1. ZnInVO$_{4}$ (space group C2/m): r2SCAN+U V/N 11.7 Å³ per atom
2. BaMg2PtIn (space group I4mm): r²SCAN V/N 26.2 Å³ per atom
3. ScCo$_{2}$Ga (space group P4/mmm): r²SCAN V/N 13.4 Å³ per atom
4. SrMnGe (space group P4/nmm): r²SCAN V/N 24.1 Å³ per atom [observed: volume 24.26 Å³/atom (diffraction)]
5. CaFe4Ge6 (space group I-42m): r²SCAN V/N 15.8 Å³ per atom
6. ErPdSn (space group P-62m): r²SCAN V/N 21.2 Å³ per atom
7. Li$_{2}$LaAtO$_{6}$ (space group R$\bar{3}$): r²SCAN V/N 13.3 Å³ per atom
8. Pd$_{2}$CuGa (space group P4/mmm): r²SCAN V/N 13.8 Å³ per atom
9. Ti4GaC2As (space group P-6m2): r²SCAN V/N 13.5 Å³ per atom
10. XeTe$_{4}$O$_{4}$F$_{20}$ (space group P$\bar{1}$): r2SCAN+rVV10 V/N 14.3 Å³ per atom
11. Ba$_{3}$AcSb$_{3}$ (space group Cc): r2SCAN+rVV10 V/N 39.6 Å³ per atom
12. CaGdCuTe3 (space group Cmcm): r2SCAN+rVV10 V/N 28.4 Å³ per atom